KGdTe2 in R-3m, under uniaxial strain of +1.6% in the [0001] direction by HSE06 → largest single-site spin moment (m_max) 7.069 μB, elastic strain energy 1.069 meV/atom, σ_uniaxial (tensile > 0) 0.591 GPa
ScTe2 in C2/m by HSE06 → N(E) within ~0.4 eV of EF 0.267 states/eV per atom
L12 CrNi3 in Pm-3m, +2% [001] uniaxial strain, lateral dimensions fixed by PBEsol+DMFT → maximum PM-phase persistent d-shell moment 2.875 μB, max. instantaneous d moment 3.321 μB
Mg3ZnCd in Imm2, at 0.5 GPa by PBEsol → minimum optical phonon frequency ω_min at the Γ point (imaginary modes negative) 50.85 cm^-1
Cd2Zn3SeTe4 in R3m by LDA (remark: doubtful: it includes the strain energy of another functional's geometry) → formation energy from the elements -0.28 eV per atom
scheelite zirconium germanate, +1.5% (001) biaxial strain by rigid-ion Morse (force field) → V/N 10.7 Å³ per atom [experimental value: unstrained ZrGeO4 (I41/a): volume 10.41 Å³/atom (diffraction)]
Nb3TeSe8 in C2/m by HSE06+D3(BJ) (remark: doubtful: the cell and its end members may not have kept one structure) → enthalpy of mixing ΔH_mix from the C2/m end members TeSe2 and NbSe2 68.65 meV/atom
AgMgRhH6 in F-43m by r2SCAN+SOC → formation energy from the elements -0.15 eV per atom
BaTi2As2O in P4/mmm by PBEsol+DMFT → calculated band gap 0.00 eV
BaCoCu2O4 in P4/mmm by HSE06 (remark: doubtful: the cells may be in different spin or electronic states, so their differences needn't come from the stated change) → formation energy from the elements -1.29 eV per atom
FeMn3Al4 in P4/mmm by PBEsol (remark: doubtful: it relaxed to a cell whose proportions differ from the given one's by over 8%) → V/N 12.2 Å³ per atom
YScAlN3 in C2/m by HSE06 → V/N 11.4 Å³ per atom
HgGeSb2 in R-3m by LDA → N(E) within ~0.2 eV of EF 0.485 states/eV per atom, average band velocity magnitude at EF 10.41 10⁵ m/s
YTaAs in I4/mmm, +2.25% (001) biaxial strain by PBEsol → minimum optical phonon frequency ω_min at the Γ point (imaginary modes negative) 116.7 cm^-1
CaLaTi2O6 in R32 by WC (remark: doubtful: it includes the strain energy of another functional's geometry) → formation energy from the elements -3.29 eV per atom
PtAl3 in P-3m1, keeping the CuAl3 lattice by HSE06 → N(E) within ~0.2 eV of EF 0.382 states/eV per atom, average band velocity magnitude at EF 7.625 10⁵ m/s
BaS3 (barium trisulfide) in P-42_1m by HSE06 → calculated band gap 2.44 eV [experimental value: BaS3 (P-421m): band gap 2.51 eV (nanostructure, diffuse reflectance)]
PdGeTe in Pmn2_1 by PET-MAD-S 1.6 (machine-learned potential) → formation energy from the elements -0.32 eV per atom
GaAl3P2Bi2 in R3m by HSE06 → calculated band gap 0.00 eV
Mn2OsSn in F-43m, keeping the Mn2FeSn lattice by SCAN → N(E) within ~0.2 eV of EF 0.554 states/eV per atom, average band velocity magnitude at EF 3.173 10⁵ m/s, spin polarization near the Fermi level -29.92 %, largest single-site spin moment (m_max) 3.867 μB
Nb2Pt in I4/mcm by HISS+SOC → calculated band gap 0.00 eV [experimental value: Nb2Pt (P42/mnm): band gap 0 eV (a metal, no gap)]
Ti2GaSb3 in P-4m2 by PBEsol → V/N 19.7 Å³ per atom
WO2 (tungsten dioxide) in Fm-3m by LDA → V/N 9.6 Å³ per atom [experimental value: WO2 (P21/c): volume 11.09 Å³/atom (diffraction)]
CaSnF6 in P312, at 8 gigapascals by QSGW → calculated Eg (direct) 11.96 eV